Simulation summary

When PbAlGeH (P3m1) (+3% uniaxial strain along [0001], other dimensions held) is calculated with DFT (PBEsol), the average nearest-neighbor distance is 2.124 Å, the shortest H–X distance (X in the first shell) is 1.730 Å and the longest H–X distance (X = first-shell neighbor) is 1.730 Å.

We ran DFT (PBE) on HfSiC2 (P63mc) (+1.6% biaxial strain in the (0001) plane, other dimensions held) and found that its electron band mass is 0.56 m_e.

We ran DFT (PBE) on NaAuTe (P6₃/mmc) (-1% uniaxial strain along [0001]) and found that its mean atomic volume is 27.5 Å³/atom. In experiments on unstrained NaAuTe (P63/mmc), the volume is 25.54 Å³/atom (diffraction).

When CuRu2P2I2 (F-43m) (+1% uniaxial strain along [111], other dimensions held) is calculated with DFT (PBEsol), the density of states N(E) averaged over approximately E_F ± 0.4 eV is 0.445 states/eV per atom.

When HfZrO₄ (Pc) (at 1.5 GPa) is calculated with HSEsol, the computed minimum direct band gap is 5.365 eV.

When a sheet of HfZrVSe6 (+1% biaxial strain in its plane) is calculated with DFT (PBEsol), the average nearest-neighbor distance is 2.677 Å, the separation of the outermost nuclei along the surface normal is 10.60 Å, the shortest Se–X distance (X in the first shell) is 2.586 Å and the longest Se–X distance (X = first-shell neighbor) is 2.974 Å.

When TiSiC₂ (P3m1) is calculated with DFT (PBE) (remark: doubtful: it includes the strain energy of another functional's geometry), the formation enthalpy is -0.16 eV atom⁻¹.

We ran DFT (PBE) on Na₂KSe₃ (Amm2) (remark: doubtful: the gap is so narrow that the bands may be inverted) and found that its hole effective mass (harmonic mean over directions) is 1.150 m_e.